Experimentally, NdP (Fm-3m) has an ordered moment of 1.83 μB (for Nd, powder neutron diffraction). When NdP (No. 225) is calculated with PBEsol+D3, the largest spin moment on one atom is 3.116 μB.

We ran hybrid DFT (HSE06) on Al2Ga3P4Sb (No. 44) and found that its formation energy is -0.5 eV per atom.